Calculated properties

formula; space group; system; method; remark; result; measured
Al2CNTi4; P-3m1; -; DFT (PBE); -; ΔHf -0.96 eV per atom; -
(0001) BaPb3 surface; R-3m; 5.7-Å-thick slab; DFT (PBE); -; N(E) within ~0.2 eV of EF 0.441 states/eV per atom; -
GeSi; Iba2; -; PET-OMat-S (machine-learned potential); -; V/N 20.0 Å^3/atom; -
Ag; -; -; WC; doubtful: the k-mesh, or the interpolation on it, may be too coarse; N(E) within ~0.4 eV of EF 0.318 states/eV per atom; -
(11-20) Ga3P2Sb surface; P3m1; 6.0-Å-thick slab; hybrid DFT (HSE06); -; calculated E_gap 0.79 eV; Ga3P2Sb (alloy, F-43m): band gap 1.7 eV (film, spectroscopic ellipsometry)
(001) tetragonal C2La surface; I4/mmm; 13.1-Å-thick slab; SevenNet-0 (machine-learned potential); -; surface formation energy 0.69 J m⁻²; -
Na2BrF; P4/mmm; (110) surface, 11.2 Å film; DFT (PBE); -; surface formation energy -0.07 J m⁻²; -
LaPd2Sb2; P4/nmm; (100) surface, 9.3 Å film; DFT (PBEsol); -; N(E) within ~0.2 eV of EF 0.540 states/eV per atom; -
(11-20) SSe2Zn3 surface; P3m1; 4.0-Å-thick slab; DFT (PBEsol); -; CBM depth below vacuum 3.22 eV; -
(001) rock-salt PSn surface; -; 16.8-Å-thick slab; DFT (PBE); -; "average nearest-neighbor distance ⟨dNN⟩ 2.739 Å; distance between the top and bottom atomic planes of the slab 14.09 Å; shortest interatomic distance d_min 2.685 Å"; -
(110) AlAuMn2 surface; Pmmm; 6.7-Å-thick slab; DFT (PBE); -; vacuum work function 4.53 eV; -
(110) B2FeNi surface; Amm2; 6.2-Å-thick slab; DFT (PBEsol); -; surface formation energy 2.32 J m⁻²; -
(100) Pb4S3Te surface; C2/m; 14.2-Å-thick slab; DFT (PBE); -; surface formation energy 0.33 J m⁻²; -
AlAs2Ga3P2; Pm; -; DFT (LDA); -; ΔHf -0.38 eV per atom; -
BiSb3Se6; Cm; nanosheet, 2-layer-thick film; rev-vdW-DF2; -; ionization potential 5.54 eV; -
beta-NTa2; -; neutral H_i, supercell size: 27 atoms, chemical potential limit: Ta-rich; DFT (LDA); doubtful: it includes the strain energy of another functional's geometry; E_form -0.29 eV; -
Ga3InO6; Cm; neutral Va_Ga (site 1 of 3), 30-atom simulation cell; PBEsol+D3; -; "total spin magnetic moment of the cell 3 μ_B; maximum site-projected spin moment 0.654 μ_B"; -
AgAl; R-3m; -; PW91; -; N(E) within ~0.2 eV of EF 0.294 states/eV per atom; -
(001) rock-salt AgCl surface; -; 11.2-Å-thick slab; PBE+D3; -; calculated E_gap 1.11 eV; bulk AgCl (Fm-3m): band gap 3.3 eV (approximate)
HfO6SnSr2; I4/m; -; DFT (PBEsol); -; calculated E_gap 4.12 eV; -
(10-10) Al3CoNi2 surface; P-3m1; 17.5-Å-thick slab; rev-vdW-DF2; -; N(E) within ~0.2 eV of EF 0.637 states/eV per atom; -
(110) CsF2K surface; P4/mmm; 5.8-Å-thick slab; HSE06@PBE; -; calculated E_gap 6.16 eV; -
MoS3SeW; P3m1; neutral Va_S (site 2 of 3), 24-atom simulation cell; HSE06@PBE; -; "calculated widest band gap in the vicinity of the Fermi level 0.643 eV; calculated energy of the lowest unoccupied state relative to the highest occupied state 0.643 eV"; -
Hf4Se3Te5; P3m1; neutral Te_Se (site 3 of 3), 36-atom simulation cell; DFT (LDA); -; N(E) within ~0.4 eV of EF 0.252 states/eV per atom; -
NiPtSi2; Pmc2_1; -; DFT (PBEsol); -; V/N 13.3 Å^3/atom; -
NbSe2; P6_3/mmc; -; PBE+D3(BJ); -; ΔHf -0.85 eV per atom; -
(110) CoRuTa2 surface; P4/mmm; 8.5-Å-thick slab; DFT (r2SCAN); -; N(E) within ~0.2 eV of EF 0.817 states/eV per atom; -
(11-20) C2NbTa surface; P-6m2; 3.7-Å-thick slab; DFT (PBE); doubtful: the k-mesh, or the interpolation on it, may be too coarse; vacuum work function 3.97 eV; -
Ge5Si; Cm; Ga_Si, biaxially strained by +1.5% in the (11-20) plane ({110} in cubic notation), 25% replaced by gallium; optB86b-vdW; -; calculated energy of the lowest unoccupied state relative to the highest occupied state 0.000 eV; -
Ag2Na2SeTe; P4mm; -; PBEsol+D3; -; V/N 22.4 Å^3/atom; -
geikielite (MgO3Ti); -; -; DFT (LDA); -; V/N 9.9 Å^3/atom; volume 10.26 Å³/atom (diffraction)
(11-20) Al2Ga2InSb5 surface; R3m; 4.4-Å-thick slab; DFT (PBEsol); -; surface formation energy 0.45 J m⁻²; -